First-principles data

## orthorhombic Ga2AlAs3 (space group Imm2)
revPBE results
atomic volume: 25 Å³ per atom

## CuF2 (space group Pbca), +1% uniaxial strain along [100]
r²SCAN+D3(BJ) results
highest spin moment of any atom: 0.742 μB
strain energy Es: 0.280 meV per atom
axial stress under uniaxial loading (tensile positive): 0.842 GPa
expt.: CuF2 (P21/c): ordered moment 0.75 μB (for Cu, at 1.9 K, by neutron diffraction, on a powder)

## Pd3PtGe2Si2 (space group Pm)
GGA-PBEsol results
lattice constant a: 5.670 Å
b lattice parameter: 3.531 Å
cell parameter along the c axis: 6.099 Å
density ρ: 9.734 g/cc
mean nearest-neighbor separation: 2.461 Å
lattice parameter β (conventional cell): 90.01 degrees

## orthorhombic Ru2Cl5Br (space group Amm2), biaxial ε∥ = +3%, (001) plane
PBE+D3(BJ) results
DOS near EF (about ±0.2 eV): 0.809 states/eV per atom
average of the two in-plane principal stresses (tension taken as positive): 1.815 GPa

## orthorhombic PbAs2S4 (space group Pnma), under 4 GPa pressure
GGA-PBE results
electron band mass: 0.26 m_e

## Ruddlesden-Popper barium orthostannate, biaxial ε∥ = -1.5%, (110) plane
GGA-PBEsol results
remark: without LO-TO splitting
maximum zone-center phonon frequency (no LO-TO splitting): 618 1/cm

## FeSi-type ruthenium monosilicide
PET-OMat-S (machine-learned potential) results
bulk modulus K: 192 GPa

## triclinic Na2BiSbO4 (space group P1)
HSE06@PBE results
calculated VBM–CBM gap: 2.1 eV

## monoclinic CsAuBr3 (space group C2/m)
GGA-PBE results
density ρ: 5.084 g/cc
mean nearest-neighbor separation: 2.800 Å
lattice constant a: 14.21 Å
b lattice parameter: 7.941 Å
cell parameter along the c axis: 7.937 Å
lattice parameter β (conventional cell): 123.8 degrees

## hexagonal chromium nitride (space group P-6m2)
AM05 results
atomic volume: 8 Å³ per atom
expt.: CrN (Fm-3m): volume 8.92 Å³/atom (diffraction)

## tetragonal FePdNiPt (space group P4/mmm), biaxial ε∥ = +1.2%, (001) plane
EAM (force field) results
atomic volume: 13 Å³ per atom

## Zr2InN (space group P63/mmc)
r²SCAN results
DOS near EF (about ±0.2 eV): 0.393 states/eV per atom